{"formula": "copper aluminum telluride", "sg": "P-4m2, No. 115", "lab value": "CuAlTe2 (chalcopyrite, I-42d): density = 5.5 g/cm³", "xc": "r2SCAN", "D_calc [g/cc]": 5.24, "energy relative to competing phases [meV/atom]": 8, "cohesion energy [eV atom⁻¹]": 3.42}
{"formula": "ScYO2Te", "sg": "Cmcm, No. 63", "xc": "DD-r2SCANH with spin-orbit coupling", "theoretical E_gap [eV]": 1.62}
{"formula": "PtRuZr2As2", "sg": "P21/m, No. 11", "xc": "PBEsol", "net spin moment [μB/atom]": 0.00}
{"formula": "RhSmO3", "sg": "Pnma, No. 62", "xc": "HSE06", "remark": "4f levels left out", "theoretical Eg^dir [eV]": 2.40}
{"formula": "L10 NiMn", "lab value": "NiMn (L1_0, P4/mmm): band gap = 0 eV (a metal, no gap)", "xc": "PBE", "theoretical E_gap [eV]": 0.00}
{"formula": "sulvanite-type copper tantalum sulfide", "case": "V_S× center, S-rich", "xc": "r2SCAN+rVV10", "E_f [eV]": 4.15}
{"formula": "ThSbTe", "sg": "P4/nmm, No. 129", "xc": "r2SCAN+rVV10", "net spin moment [μB/atom]": 0.00}
{"formula": "AlLaSi2", "sg": "P-3m1, No. 164", "xc": "r2SCAN", "formation energy from the elements [eV atom⁻¹]": -0.56}
{"formula": "Sn2Nb4ZrSi", "sg": "I4/mcm, No. 140", "xc": "PBEsol", "formation energy from the elements [eV atom⁻¹]": -0.44}
{"formula": "NiSrSi2", "sg": "Cmcm, No. 63", "xc": "r2SCAN", "D_calc [g/cc]": 4.61, "energy relative to competing phases [meV/atom]": 4, "cohesion energy [eV atom⁻¹]": 4.47, "total DOS at the Fermi energy [per eV per atom]": 0.45}
{"formula": "Au2Y (112) surface", "sg": "I4/mmm, No. 139", "xc": "r2SCAN+rVV10", "E_vac − EF [eV]": 3.31}
{"formula": "NbN/AlN (8 ML)/GaN under −2.4% strain with In in plane 4 of the channel", "xc": "PBEsol", "remark": "planes in order from the GaN", "sheet carrier concentration [10¹²/cm²]": 21.2, "smallest buckling amplitude among the nitride planes [Å]": 0.60, "depth of the confined electron gas [Å]": 7.91, "intersubband spacing [eV]": 1.17}
{"formula": "anion-first Al3GaP4-on-GaP heterojunction at a strain of +2.5%", "xc": "LDA", "remark": "positive if it keeps its carrier in the second material", "valence band offset [eV]": 0.421, "conduction band offset (CBO) [eV]": -0.192}
{"formula": "TiC/HfO2 (3 nm)/SiO2 (0.7 nm) gate stack with 3 vacancies in the oxygen plane, 4 vacancies in the contact plane and 2 O in the second plane", "xc": "PBEsol rigid separation", "W_sep [J m⁻²]": 9.52}
{"formula": "Ag2BrCl", "sg": "P4/mmm", "case": "ion: Ag, by: vacancy", "xc": "the learned potential PET-MAD (on structures that it relaxed and DFT didn't)", "Ag vacancy migration barrier from a machine-learned potential [eV]": 0.18, "Em(V_Ag) for 3D percolation (MLIP) [eV]": 0.26}
{"formula": "Zn3(BO3)(PO4)", "sg": "Cm", "xc": "PBEsol", "formation energy from the elements [eV atom⁻¹]": -1.96}
{"formula": "Sc2CuKTe4", "sg": "Cmcm, No. 63", "xc": "r2SCAN+rVV10", "theoretical E_gap [eV]": 0.49}
{"formula": "Ir3Mn2Re (001) surface", "sg": "P4/mmm, No. 123", "xc": "PET-MAD, on a structure that it relaxed and DFT didn't", "N adsorption energy from a machine-learned potential (structure relaxed with the same potential) [eV]": -2.73, "O adsorption energy from a machine-learned potential (structure relaxed with the same potential) [eV]": -1.78, "MLIP adsorption energy difference (N minus O) at MLIP-optimized geometries [eV]": -0.96}
{"formula": "Bi2GeTe4", "sg": "R-3m, No. 166", "case": "compare: mixture", "xc": "PBEsol against the same mixture", "formation energy with respect to competing phases (PBEsol) [meV/atom]": -16}
{"formula": "−2.5% strained C-terminated 3C-SiC(111) surface functionalized with ⅔ CN and ⅓ P", "xc": "LDA", "energy change upon grafting [eV per site]": 0.304, "ionization energy [eV]": 10.2, "electron affinity (E_vac − EC) [eV]": 9.05}
{"formula": "A15 Ta3Sb (211) surface", "xc": "r2SCAN+rVV10", "E_vac − EF [eV]": 3.92}
{"formula": "Ce4Li2N4S3", "sg": "R3m, No. 160", "case": "species: H2O", "xc": "r2SCAN+rVV10", "energy released on H2O uptake [eV per molecule]": 2.02, "H2O mass uptake (step 1) [%]": 5.0}
{"formula": "B2 RuSc", "sg": "Pm-3m, No. 221", "lab value": "volume = 16.43 Å³/atom (diffraction)", "xc": "PBE", "volume per atom [Å^3/atom]": 16.6}
{"formula": "AuCu6Rh", "sg": "Cmmm, No. 65", "xc": "r2SCAN", "formation energy from the elements [eV atom⁻¹]": 0.00}